Computed values

- B33 PtHf (space group Cmcm, No. 63): HSEsol cell length a 3.311 Å, unit-cell edge length b 10.293 Å, length of lattice vector c 4.276 Å
- Ir3Ge7-type molybdenum antimonide: vdW-DF-cx cell length a 9.568 Å; vs experiment: a = 9.569 Å (cubic Ir3Ge7-type, 300 K, powder X-ray diffraction)
- fluorite-type yttrium dihydride: revPBE cell length a 5.235 Å; vs experiment: a = 5.205 Å
- Heusler TiRu$_2$Si: r²SCAN+D3 cell length a 5.933 Å; vs experiment: a = 5.96 Å (L2_1, powder, XRD Rietveld refinement)
- RuSe2 (space group Pa-3): r²SCAN+rVV10 cell length a 5.951 Å; vs experiment: a = 5.933 Å (pyrite)
- Ti5Ge3 (space group P63/mcm): PBE cell length a 7.584 Å, length of lattice vector c 5.217 Å; vs experiment: a = 7.537, c = 5.223 Å (Mn5Si3 type, X-ray diffraction)
- europium(II) tungstate (space group I4$_1$/a, No. 88): HSEsol cell length a 5.376 Å, length of lattice vector c 11.736 Å; vs experiment: a = 5.411, c = 11.936 Å (scheelite type)
- Nb5Si3 (space group I4/mcm): optB88-vdW cell length a 6.610 Å, length of lattice vector c 11.928 Å; vs experiment: a = 10.04, c = 5.081 Å (β, W5Si3 type)
- FeSi-type manganese monosilicide: r²SCAN+D4 cell length a 4.541 Å; vs experiment: a = 4.561 Å (B20, 298 K)
- Cr3Ir (space group Pm-3n): LDA cell length a 4.557 Å; vs experiment: a = 4.685 Å (experimental value quoted from ICSD 102780)
- skutterudite CoAs3 (space group Im-3): vdW-DF2 cell length a 8.582 Å; vs experiment: a = 8.208 Å (D0_2)
- Cs2AgBiCl6 double perovskite (space group Fm-3m): RPBE cell length a 11.275 Å; vs experiment: a = 10.793 Å (cubic double perovskite, single crystal, 298 K, single-crystal X-ray diffraction)